According to DFT-PBEsol, MoW₂Ta₂N₅ (C2, no. 5) (P = 4 GPa) has a volume per atom of 10.2 Å3/atom.
According to DFT-PBE, Cu₅Ni (P4/mmm, no. 123) (+1% [100] uniaxial strain) has a volume per atom of 11.7 Å3/atom.
At the PET-MAD-S 1.6 (machine-learned potential) level, NbZrHfN₃ (Imm2, no. 44) (+2% [100] uniaxial strain) shows a volume per atom of 11.6 Å3/atom.
At the DFT-PBE level, Ni₁₀Pt₂CrV₃ (Pmm2, no. 25) shows a volume per atom of 11.8 Å3/atom.
According to DFT-PBE, Ti₂CaBaO₆ (Pmm2, no. 25) has a volume per atom of 13.0 Å3/atom.
At the rigid-ion Morse (force field) level, tetragonal ZrO₂ (P = 6 GPa) (remark: doubtful) shows a volume per atom of 10.8 Å3/atom. In experiments on ZrO2 (P42/nmc) at ambient pressure, the volume is 11.16 Å³/atom (diffraction).
According to CHGNet 0.3.0 (machine-learned potential), Nb₂SrBaO₆ (Fm-3m, no. 225) (under biaxial strain of +1.5% in the (001) plane) has a volume per atom of 14.3 Å3/atom.
At the MACE-MPA-0 (machine-learned potential) level, rock-salt GeSe (Fm-3m) (at 0.5 GPa) shows a volume per atom of 22.5 Å3/atom. Experiment gives GeSe (Pnma) at ambient pressure a volume of 22.91 Å³/atom (diffraction).
According to DFT-PBEsol, Al7P4As3 (Cm) has a volume per atom of 21.5 Å3/atom.
According to DFT-PBEsol, Ga₂In₂NAs₃ (Pm, no. 6) (under biaxial strain of +0.5% in the (100) plane) has a volume per atom of 22.0 Å3/atom.
At the DFT-PBE level, Mo₄Ta₂CN₅ (P3m1, no. 156) (under biaxial strain of -2% in the (0001) plane) shows a volume per atom of 10.2 Å3/atom.
According to DFT-PBEsol, Mg₄SSeTe₂ (P3m1, no. 156) has a volume per atom of 28.5 Å3/atom.
At the PET-OMat-S (machine-learned potential) level, ScV2N2Br (P-6m2) shows a volume per atom of 13.3 Å3/atom.
According to rev-vdW-DF2, As₂AlB₃N₆ (P3m1, no. 156) (P = 4 GPa) has a volume per atom of 10.0 Å3/atom.
At the PET-OMat-S (machine-learned potential) level, InCu (P4/mmm, no. 123) shows a volume per atom of 17.6 Å3/atom.
At the PBE+U level, Mg6MnNiO8 (P4/mmm) shows a volume per atom of 9.8 Å3/atom.